DFT results

ZrNb3C4 (space group R-3m) | r2SCAN | B0 291 GPa
Mg4MnTe4Se (space group I-4) | r²SCAN+rVV10 (remark: with a line 95% as strong at 265 cm⁻¹) | position of the strongest infrared absorption line 239 cm-1
Hf3Co4Si4 (space group Immm), no spin | r2SCAN | ρ 9.78 g/cm3 | atomisation energy per atom 5.88 eV/atom | total density of states (TDOS) at EF 0.696 per eV per atom
MgTi3N4 (010) (space group Cmmm) | r2SCAN | specific surface energy 1.37 J/m^2
Ca2MnSbO6 (space group C2/m) | r²SCAN+U | cell volume per atom 11.9 Å3/atom
CuMg2InS4 (space group I-42m) | HSE06 | formation energy from the elements -1.10 eV/atom
La6MoO12 (space group R-3) | r2SCAN | r2SCAN Boltzmann-transport lattice thermal conductivity κl along the best-conducting direction at 300 K 3.69 W m⁻¹ K⁻¹
CuGeAsS (space group Pca2_1) | r²SCAN+rVV10 | ρ 5.09 g/cm3 | energy above the convex hull of competing phases 21 meV atom⁻¹ | atomisation energy per atom 3.82 eV/atom
Hf2NbC3 (space group P-3m1) | r2SCAN | electron-phonon resistivity at 300 K 27.0 μΩ·cm
NaAlSe2 (space group I4/mcm) | r²SCAN's bands fitted to HSE06's (with spin-orbit coupling) | Eg of the adopted band structure in HSE06 with spin-orbit interaction 3.21 eV
niobium tetrachloride (space group C2/m) | r²SCAN+rVV10 | cell volume per atom 24.3 Å3/atom [experimental value: volume 24.57 Å³/atom (diffraction)]
Cd2SiTe4 (101) (space group I-4) | r²SCAN+rVV10 (remark: may be polar) | specific surface energy 0.55 J/m^2
KGdTe2 (space group R-3m) | r2SCAN | largest atom-resolved magnetic moment 7.03 μ_B | volume magnetization μ0M 0.00 T | FM stabilisation energy against the most favourable competing order -1 meV per magnetic atom
HfCo2Si2 (space group I4/mmm) | r2SCAN | cell volume per atom 13.1 Å3/atom
BiThTe (space group P4/nmm) | r²SCAN+rVV10 | width of the photon-energy range with indefinite permittivity 0.85 eV | chroma 8 | CIELAB L* 68.2 | color coordinate a* -2 | CIELAB b* -7 | plasma energy (minimum over polarisation directions) 1.29 eV
Ni2AuTeO6 (space group P1) | r²SCAN+U | cell volume per atom 11.7 Å3/atom
Ti2MoIn (space group P4/mmm) | r2SCAN | r2SCAN resistivity of a square wire of width 8 nm at 300 K, including any spin-orbit correction 50.8 μΩ·cm | electron mean free time in the Drude model at 300 K 10.0 fs | ρph(77 K) from Ziman's formula (r2SCAN, with any SOC correction) 4.72 μΩ·cm | unscreened plasma frequency ωp from the r²SCAN functional 3.72 eV | temperature coefficient of the phonon-limited resistivity at 300 K (r2SCAN, with any spin-orbit correction) 0.372 % per K | r2SCAN electrical resistivity anisotropy ratio (max/min, including any SOC correction) 1.16
ordered Hg0.8Cd0.2Se (space group I-4m2) | r2SCAN | net magnetization 0.00 Bohr magnetons per atom
Fe5Co (151) (space group Cmmm) | r2SCAN | specific surface energy 2.75 J/m^2
Sn2WO5 (space group P2_1/c) | HSE06 | calculated E_gap 2.86 eV
Lu5Si3 (space group P63/mcm) | r2SCAN | G-modulus 68 GPa | Young's modulus E 162 GPa
Al4SiO8 (space group P-1), temperature: 600 | r2SCAN | r2SCAN Boltzmann-transport lattice thermal conductivity κl along the best-conducting direction at 600 K 10.83 W m⁻¹ K⁻¹ | r2SCAN-BTE orientationally averaged lattice thermal conductivity at 600 K in the isotopically pure limit 7.73 W m⁻¹ K⁻¹ | r2SCAN BTE 4ph share of heat-carrying phonon scattering at T = 600 K 9.0 % | Λ50 at 600 K (phonon BTE, r2SCAN) 15.1 nm | κph,a (600 K, r2SCAN BTE) 5.82 W m⁻¹ K⁻¹ | component of the lattice thermal conductivity tensor along b at 600 K (DFT-r2SCAN, BTE) 10.83 W m⁻¹ K⁻¹
Ni5O6 (space group C2/m) | r²SCAN+U | ρ 6.12 g/cm3 | energy above the convex hull of competing phases 55 meV atom⁻¹
BaSr2AlO4F (space group I4/mcm), temperature: 600, bands: hse06, doping: 19 | Boltzmann transport at a constant relaxation time (r²SCAN's bands fitted to HSE06's, with spin-orbit coupling) | Seebeck coefficient at 600 K and a hole concentration of 10¹⁹ cm⁻³ in the constant relaxation time approximation 551 μV/K | conductivity mass of holes (p = 10¹⁹ cm⁻³, T = 600 K) 2.29 mₑ | p-type complexity factor Nv*K* at 600 K and p = 10¹⁹ cm⁻³ 2.0 | maximum p-type power factor at 600 K (τ = 10 fs) 30.1 μW/(cm K²) | peak thermoelectric power factor (PF) for holes along the most favourable axis at 600 K with a constant relaxation time of 10 fs 30.9 μW/(cm K²) | peak σS² along the most favourable axis relative to σS² along the least favourable axis at equal p-type doping (600 K) 1.1